DFT results

| formula | symmetry | theory | magnetization M [μB per atom] | experiment |
|---|---|---|---|---|
| Fe3Sn | P63/mmc | TM | 1.70 | net moment 1.7 μB/atom (at 2 K, by SQUID magnetometry, on a single crystal) |
| Eu2ZnH6 | P-3m1 | PBEsol+U+SOC | 1.55 | - |
| double perovskite Sr2CuTeO6 | - | r2SCAN meta-GGA | 0.10 | - |
| Hf2TiVO8 | Imm2 | HSE06 hybrid DFT | 0.08 | - |